Simulation summary

| crystal | symmetry | case | experiment | method | remark | result |
|---|---|---|---|---|---|---|
| Mn2CoSn | F-43m | -2% biaxial strain in the (111) plane | unstrained Mn2CoSn (F-43m): saturation moment per atom 0.745 μB (polycrystal, 5 K, SQUID) | MS-PBEl | doubtful: the run may have ended in a false, metastable or unconverged electronic or spin state | magnetic moment 2.17 Bohr magnetons per atom |
| La6AsPSe4 | C2/m | - | - | DFT (PBEsol) | without LO-TO splitting | highest-frequency Γ mode without LO–TO splitting 252 cm-1 |
| tetragonal Rh5Cd | P4/mmm | uniaxially strained by +2.4% along [110] | - | DFT (r2SCAN) | - | lowest zone-centre optic mode frequency (negative when imaginary) 77.51 cm-1 |
| monoclinic MoSTe | Cm | - | - | rVV10 | - | lowest zone-centre optic mode frequency (negative when imaginary) 75.90 cm-1 |
| rhombohedral ordered AlP0.8Sb0.2 | R3m | - | - | hybrid DFT (HSE06) | - | calculated minimum direct band gap 1.435 eV |
| orthorhombic KTlSeS | Ima2 | uniaxially strained by +1.5% along [010] | - | DFT (PBEsol) | without LO-TO splitting | highest-frequency Γ mode without LO–TO splitting 268 cm-1 |
| Tl3AsSe3 | R3m | at 0.5 GPa | - | DFT (r2SCAN) | without LO-TO splitting | highest-frequency Γ mode without LO–TO splitting 244 cm-1 |
| monoclinic Ca3Sn2PbSe6 | C2/m | - | - | MS-PBEl | doubtful: the gap is so narrow that the bands may be crossed or inverted | calculated VBM–CBM gap 0.09 eV |
| RuP4 | C2221 | - | - | LDA+U | - | θ_D^el 638.8 K |
| monoclinic Zn6S5Te | Cm | uniaxially strained by +1% along [010] | - | r2SCAN+D4 | - | calculated VBM–CBM gap 1.44 eV |
| cubic MoCd4 | Im-3m | in the MoIn4 lattice | - | HISS | - | mean density of states in a window of roughly ±0.2 eV centred on E_F 0.246 states/eV per atom; near-E_F spin polarization -99.08 %; maximum local spin moment 3.044 μB |
| tetragonal FrAgCuPo2 | I-4m2 | - | - | DFT (r2SCAN) | - | V/N 33.9 A^3/atom |
| hexagonal Ba2CuZnAl2 | P-6m2 | - | - | PET-OMAD-S (machine-learned potential) | - | V/N 27.9 A^3/atom |
| rhombohedral Ge2Si2C | R3m | under biaxial strain of +2.4% in the (0001) plane, other dimensions fixed | - | GFN1-xTB (tight binding) | - | mean density of states in a window of roughly ±0.2 eV centred on E_F 0.050 states/eV per atom; strain energy 13.13 meV/atom; average in-plane normal stress (+ tensile, − compressive) 4.554 GPa |
| orthorhombic LuPdAs | Pnma | - | - | DFT (r2SCAN) | - | mean density of states in a window of roughly ±0.4 eV centred on E_F 0.098 states/eV per atom |
| orthorhombic ordered SrRu2GeAs0.5P0.5 | Amm2 | (100) in-plane biaxial strain of +1% | - | MACE-MPA-0 (machine-learned potential) | without LO-TO splitting | highest-frequency Γ mode without LO–TO splitting 334 cm-1 |
| rhombohedral CSi3Ge4 | R3m | - | - | DFT (r2SCAN) | - | V/N 19.1 A^3/atom |
| MgAl3 | Pm-3m | on the lattice of MgGa3 | - | DFT (PBEsol) | - | ρ(300 K) 4.4 μΩ-cm |
| tetragonal Mg4Ga4PN3 | I4mm | - | - | hybrid DFT (HSE06) | - | formation energy from the elements -0.34 eV per atom |
| AgCuMn2O4 | P-6m2 | - | - | DFT (r2SCAN) | not the ground state | V/N 11.9 A^3/atom |
| HgTe | F-43m | - | band gap 0.0 eV (zincblende, 298 K, zero-gap, direct) | r2SCAN+D4 | - | calculated VBM–CBM gap 0.00 eV |
| BaPtWO6 | P312 | - | - | DFT-LDA | - | compression modulus 105 GPa |
| monoclinic MnVCo6In4 | C2/m | - | - | optB86b-vdW | - | mean density of states in a window of roughly ±0.4 eV centred on E_F 0.762 states/eV per atom; near-E_F spin polarization 2.90 %; maximum local spin moment 2.998 μB |
| orthorhombic barium zincate | Cmcm | (010) in-plane biaxial strain of +3% | - | PET-OMAD-S (machine-learned potential) | - | strain energy 12.30 meV/atom; average in-plane normal stress (+ tensile, − compressive) 4.290 GPa |
| Pt8AgAu | P2/m | - | - | hybrid DFT (HSE06) | - | mean density of states in a window of roughly ±0.4 eV centred on E_F 0.879 states/eV per atom; maximum phonon frequency at Γ (simulation cell) 211.8 cm-1 |
| LaAlTe2 | Pm | -1.2% uniaxial strain along [001] | - | DFT (PBEsol) | - | lowest zone-centre optic mode frequency (negative when imaginary) 76.67 cm-1 |
| rhombohedral Na2PbCdCl6 | R3 | - | - | SevenNet-l3i5 (machine-learned potential) | - | lowest zone-centre optic mode frequency (negative when imaginary) 55.24 cm-1 |
| cubic MgY3C | Pm-3m | uniaxially strained by +3% along [110] | - | DFT (PBEsol) | - | V/N 24.3 A^3/atom |
| orthorhombic Na2TiSe3 | Imm2 | in the Ag2TiSe3 lattice | - | DFT (PBEsol) | - | static k value 7.1 |
| AlB4As5 | R3m | - | - | DFT (r2SCAN) | - | calculated minimum direct band gap 1.155 eV |
| hexagonal Hf2SnN | P63/mmc | in the Hf2GeN lattice | - | hybrid DFT (HSE06) | - | lowest zone-centre optic mode frequency (negative when imaginary) 73.23 cm-1 |
| monoclinic ordered HgTeSe1.5S0.5 | Cm | (001) in-plane biaxial strain of +0.75% | - | HSE06+D3(BJ) | without LO-TO splitting | highest-frequency Γ mode without LO–TO splitting 317 cm-1 |